DFT results

CdS (space group P63/mmc), (10-10) surface, 13.2 Å film by r2SCAN → computed direct band gap 0.999 eV [measured: bulk CdS (P63mc): band gap = 2.42 eV (bulk)]
α-cristobalite GeO2 (space group P41212), (100) face, thickness t = 9.9 Å by HSE06 → computed direct band gap 4.972 eV [measured: bulk GeO2 (rutile, P42/mnm): band gap = 4.68 eV]
tetragonal HfTiO4 (space group P-421m), (100) face, thickness t = 4.8 Å by PBE → computed direct band gap 3.652 eV
rhombohedral Sn3SeS5 (space group R3) by HSE06 → computed direct band gap 2.108 eV
wurtzite CdTe (space group P63mc), (10-10) surface, 7.9 Å film by HSE06@PBE → computed direct band gap 2.107 eV [measured: CdTe (P63mc): band gap = 1.47 eV (film, UV-Vis absorption)]
Hf2S3Se (space group Cm) by HSE06 → computed direct band gap 1.452 eV
GeSc2Te4 (space group I-4m2), (100) surface, 8.9 Å film by SCAN → computed direct band gap 0.657 eV
orthorhombic In2AlP2Sb (space group Imm2), (010) face, thickness t = 10.7 Å by r2SCAN → computed direct band gap 0.935 eV
InSb, (110) film, about 9 Å thick, with As for the outermost Sb by HSE06@PBE → computed direct band gap 0.953 eV
orthorhombic GaPO4 (space group C2221), (110) face, thickness t = 14.5 Å by HSE06@PBE → computed direct band gap 6.420 eV [measured: bulk GaPO4 (P3121): band gap = 7.1 eV]
monoclinic ZrPtS2Se2 (space group Pm) by r²SCAN+D3(BJ) → computed direct band gap 0.906 eV
SnGeSi (space group Cm), (010) surface, 6.3 Å film, hydrogen-capped by HSE06 → computed direct band gap 2.117 eV
Mg4S2SeTe (space group P3m1), (11-20) surface, 10.5 Å film by HSE06 → computed direct band gap 3.187 eV
Mg4Sb2O (space group I4/mmm), (001) surface, 14.4 Å film by HSEsol → computed direct band gap 1.040 eV
B3 AlAs, (110) face, thickness t = 6.1 Å by LDA → computed direct band gap 0.564 eV [measured: bulk AlAs (zincblende, F-43m): smallest direct gap = 3.02 eV (300 K, earlier measurement quoted from literature)]
InGaAs2 (space group P3m1), (11-20) surface, 4.1 Å film by r²SCAN0 → computed direct band gap 3.317 eV [measured: Ga0.5In0.5As (alloy, F-43m): band gap = 0.72 eV (polycrystal, 300 K, direct, n = 5e16 to 2.5e18 cm-3, photoconductivity)]